DFT results

r²SCAN predicts that InLa2Ge2 (space group P4/mbm, tetragonal) has a shear modulus of 35 GPa and a Young's modulus of 88 GPa.

r²SCAN+rVV10 gives C6H12P6O2N8Cl6 (space group P-1, triclinic) a volume of 13 Å³ per atom. Experimentally, it has a volume of 13.02 Å³/atom (120 K, diffraction).

HSE predicts that Sn6GaCd6Ag14GdTe14Se14 (space group P1, triclinic) has a calculated band gap of 0.6 eV.

r²SCAN+U gives FeNa2O4 (space group Fd-3m, cubic) a shear modulus of 32 GPa and a Young's modulus of 82 GPa.

RPBE predicts that the (100) surface of Ca3GaO (space group Pm-3m) has an adsorption energy of whole N2 in RPBE of -0.18 eV.

r²SCAN gives the (11-23) facet of Zn3Pd3RhLi (space group R-3m, rhombohedral) a surface energy of 1.7 J/m².

r²SCAN+rVV10 predicts that Re2Cr5Sc4O28 (space group P1, triclinic) has a shear modulus of 14 GPa and a Young's modulus of 33 GPa.

r²SCAN predicts that the (101) facet of double perovskite WCa3O6 (remark: perhaps lowered by a distortion) has a surface energy of 1.1 J/m².

r²SCAN predicts that In2ZnGeN4 (space group I-4, tetragonal) has a shear modulus of 74 GPa and a Young's modulus of 192 GPa.

r²SCAN gives the He_i defect in TiScN2 (space group R-3m, rhombohedral) a change of the cell's net moment with one He atom added of 0.00 μB.

r²SCAN+rVV10 predicts that Ba5Sn3O (space group I4/mcm) has a formation energy of -1.2 eV per atom.

r²SCAN+rVV10 gives beta-CdC2O4 a calculated band gap of 3.8 eV.

r²SCAN gives KTlGa2S4 (space group C2/c) a formation energy of -1.0 eV per atom.

r²SCAN gives the (100) surface of Na4InO (space group F-43m) a surface energy of 0.2 J/m².

GGA-PBEsol predicts that CoTaTi (space group I4mm, tetragonal) has a shear modulus of 68 GPa and a Young's modulus of 182 GPa.

r²SCAN gives the (10-17) facet of Zn2Y3SrSi2Sb2 (space group R-3m, rhombohedral) a surface energy of 0.8 J/m².

r²SCAN predicts that PtNiV (space group Imm2, orthorhombic) (spin-unpolarized) has a formation energy of -0.5 eV per atom.

r²SCAN+U predicts that the neutral V_O defect in scheelite WSrO4 (space group I4_1/a, tetragonal) has a change of the net moment by a vacancy of 0.00 μB.

r²SCAN predicts that Fe2ScSi2 (space group I4/mmm, tetragonal) has a bulk modulus of 133 GPa.

r²SCAN gives the (111) surface of V5Si3 (space group I4/mcm) a work function of 4.4 eV.

GGA-PBEsol predicts that Ba4CaGe2 (space group C2/c) has a bulk modulus of 17 GPa.

HSE gives AlLa2P3 (space group Pnma, orthorhombic) a calculated least direct gap of 0.22 eV, a calculated band gap with spin-orbit coupling of 0.22 eV, a density of 4.71 g/cm³ and an energy above competing phases of 47 meV/atom.

r²SCAN predicts that the (101) facet of Al2ZrSi (space group I4/mmm, tetragonal) has a work function of 4.3 eV.

r²SCAN gives Pa4Cu2O11 (space group C2/c, monoclinic) a density of 7.52 g/cm³, an energy above competing phases of 67 meV/atom and a cohesive energy of 6.99 eV/atom.

r²SCAN gives AlNiNd (space group P-62m, hexagonal) a volume of 19 Å³ per atom.

r²SCAN+rVV10 predicts that BiAu3Pt2Pd4 (space group I4/mmm, tetragonal) has a formation energy of -0.1 eV per atom.

r²SCAN gives the (0001) facet of Re4V3N6 (space group P-6m2, hexagonal) a surface energy of 2.1 J/m².

r²SCAN+rVV10 predicts that ScZr5ZnSb (space group Pmm2) has a formation energy of -0.3 eV per atom.

the study of doping limits (r²SCAN, against HSE06's band edges) gives KSnP (space group P63mc) a p-type doping limit above the valence-band top of -0.81 eV and a n-type doping limit below the conduction-band bottom of -0.07 eV.

r²SCAN predicts that the (001) facet of PtCu2SiSe4 (space group I-42m, tetragonal) has a surface energy of 0.3 J/m².

DD-RSH-CAM with spin-orbit coupling gives Ca2SnTe3 (space group I4/mmm) a calculated band gap of 0.8 eV.

r²SCAN gives Zr28CsSe30 (space group P-6, hexagonal) a formation energy of -1.5 eV per atom.